Simulation summary

Crystal & Symmetry & Case & Theory & Remark & Result & experimental value \\
\hline
PbCdSb₄O₁₂ & P3̄1m, No. 162 & - & SevenNet-l3i5 (machine-learned potential) & - & atomic volume 14.4 Å³/atom & - \\
ordered Pt₂Ge₁.₅Si₁.₅ & P6̄m2, No. 187 & +1% uniaxial strain along [11-20] & GGA-PBEsol & - & electronic density of states near the Fermi level (within about 0.2 eV) 0.355 states/eV per atom & - \\
InAlAsP & Pmm2 & - & PBE+D3(BJ) & - & bulk elastic modulus 69 GPa & - \\
SmMn₂Si₂ & I4/mmm, No. 139 & -2% biaxial strain in the (001) plane & GGA-PBEsol & - & total magnetic moment per atom 1.75 μB per atom & - \\
trigonal Te & P3₁21, No. 152 & - & GGA-PBE & - & Hill shear modulus 15.36 GPa; Young's modulus E in the Hill approximation 37.28 GPa; single-crystal elastic constant C11 30.23 GPa; single-crystal elastic constant C12 7.04 GPa; single-crystal elastic constant C13 20.70 GPa & shear modulus 16 GPa (trigonal), Young's modulus 41 GPa, C11 33 GPa, C12 8.6 GPa (trigonal, single crystal, constant electric field), C13 24.5 GPa (single crystal) \\
zinc-blende GaP & F4̄3m, No. 216 & - & r²SCAN & without LO-TO splitting & highest-frequency Γ mode without LO–TO splitting 368 1/cm & highest zone-centre phonon 364.2 cm⁻¹ (far-infrared ellipsometry) \\
ordered W₀.₅Mo₀.₅ & Cmmm, No. 65 & +0.8% uniaxial strain along [001] & AM05 & without LO-TO splitting & highest-frequency Γ mode without LO–TO splitting 253 1/cm & - \\
Si2CGe & Pm & -0.75% biaxial strain in the (001) plane & PET-MAD-S 1.6 (machine-learned potential) & - & E(ε) − E(0) 1.573 meV atom⁻¹; average of the two in-plane principal stresses (tension taken as positive) -2.249 GPa & - \\
Ga4TeSeS2 & - & sheet & r2SCAN+D3(BJ) & doubtful & ionization energy 5.75 eV & - \\
diamond (C) & - & - & AM05 & - & computed minimum direct band gap 5.546 eV & smallest direct gap 7.4 eV (diamond, 300 K) \\
TaV₄Mo & F4̄3m, No. 216 & - & PET-OMAD-S (machine-learned potential) & - & ΔE_f -0.06 eV atom⁻¹ & - \\
Hf3Mo2WC3N3 & P31m & -2% biaxial strain in the (0001) plane & GGA-PBEsol & - & electronic density of states near the Fermi level (within about 0.4 eV) 0.348 states/eV per atom; E(ε) − E(0) 20.51 meV atom⁻¹; average of the two in-plane principal stresses (tension taken as positive) -15.29 GPa & - \\
TiBiFe₂O₆ & R3, No. 146 & - & PET-OMat-S (machine-learned potential) & - & single-crystal elastic constant C44 23.88 GPa; ν_VRH 0.376; polycrystalline P-wave velocity 5.460 km/s; isotropic aggregate V_S 2.434 km/s; Debye characteristic temperature from elastic data 355.7 K & - \\
HfMoO₅ & I4mm, No. 107 & - & LAK & doubtful: it includes the strain energy of another functional's geometry & ΔE_f -2.74 eV atom⁻¹ & - \\
Ba₂GaVO₆ & Pmm2, No. 25 & - & r²SCAN & - & m_h* (harmonic average over directions) 1.499 m0 & - \\
KMgBi & P4/nmm, No. 129 & +2.25% shear strain between [100] and [001] & PET-OMAD-S (machine-learned potential) & without LO-TO splitting & highest-frequency Γ mode without LO–TO splitting 240 1/cm & - \\
tetragonal HfO₂ & - & -1.5% biaxial strain in the (001) plane, other dimensions held & GGA-PBE & doubtful & m_h* (harmonic average over directions) 1.181 m0 & - \\
ordered InGa₀.₅Al₀.₅O₃ & Cm, No. 8 & +0.75% uniaxial strain along [010] & LDA & - & atomic volume 11.0 Å³/atom & - \\
HgCuC₂O₆ & R3̄, No. 148 & - & MACE-MPA-0 (machine-learned potential) & - & single-crystal elastic constant C11 77.94 GPa; single-crystal elastic constant C12 167.6 GPa; single-crystal elastic constant C13 63.23 GPa; single-crystal elastic constant C33 112.8 GPa; single-crystal elastic constant C44 -6.67 GPa & - \\
ordered Sn₀.₅Ge₀.₅Te & C2/m, No. 12 & C2/m order & GGA-PBE & - & ΔE_f -0.16 eV atom⁻¹ & - \\
ordered In₀.₂₅Ga₀.₂₅Al₀.₅P & P3m1, No. 156 & -1.5% biaxial strain in the (0001) plane & GGA-PBEsol & - & frequency of the lowest Γ-point optical mode (negative values denote imaginary frequencies) 53.31 1/cm & - \\
Li₂InCl₅ & I4/m, No. 87 & - & SevenNet-l3i5 (machine-learned potential) & - & ΔE_f -1.42 eV atom⁻¹ & - \\
K₃SbTe₄ & R3c, No. 161 & - & HSE06@PBE & - & computed minimum direct band gap 1.052 eV & - \\
Cs₂WCl₆ & Fm3̄m, No. 225 & on the lattice of Rb2WCl6 & GGA-PBEsol & - & average nearest-neighbor distance 2.609 Å; mean bond length between the Cs site and its 12 nearest neighbours 3.485 Å & - \\
BO2N & Pmm2 & - & GGA-PBE & - & ΔE_f -0.65 eV atom⁻¹ & - \\
WMo3S8 & Imm2 & -2.25% biaxial strain in the (010) plane, other dimensions held & GFN1-xTB (tight binding) & doubtful: it relaxed to a cell whose proportions differ from the given one's by over 8% & E(ε) − E(0) 11.80 meV atom⁻¹; average of the two in-plane principal stresses (tension taken as positive) -5.001 GPa & - \\
rock-salt ScSb & Fm-3m & - & LDA & - & electronic density of states near the Fermi level (within about 0.2 eV) 0.184 states/eV per atom; mean carrier speed at the Fermi energy 6.956 10⁵ m/s; Hill shear modulus 40.69 GPa; Young's modulus E in the Hill approximation 104.1 GPa; single-crystal elastic constant C11 186.3 GPa; single-crystal elastic constant C12 24.36 GPa & - \\
ordered ZnS₀.₅Se₀.₅ & P4̄m2, No. 115 & +1% biaxial strain in the (001) plane & GGA-PBE & - & E(ε) − E(0) 0.912 meV atom⁻¹; average of the two in-plane principal stresses (tension taken as positive) 0.789 GPa & - \\
TaWSe4 & P-6m2 & - & rev-vdW-DF2 & - & atomic volume 21.3 Å³/atom & - \\
ordered Ga₀.₅Al₀.₅N & P3m1, No. 156 & - & LDA & - & m_h* (harmonic average over directions) 0.684 m0 & - \\
ordered Cd₀.₇₅Zn₀.₂₅S₀.₇₅Se₀.₂₅ & Pm, No. 6 & - & PET-MAD-S 1.6 (machine-learned potential) & - & atomic volume 24.6 Å³/atom & - \\
ordered Mg₀.₅Zn₀.₅S₀.₅Se₀.₅ & R3m, No. 160 & - & revPBE & - & computed minimum direct band gap 1.120 eV & - \\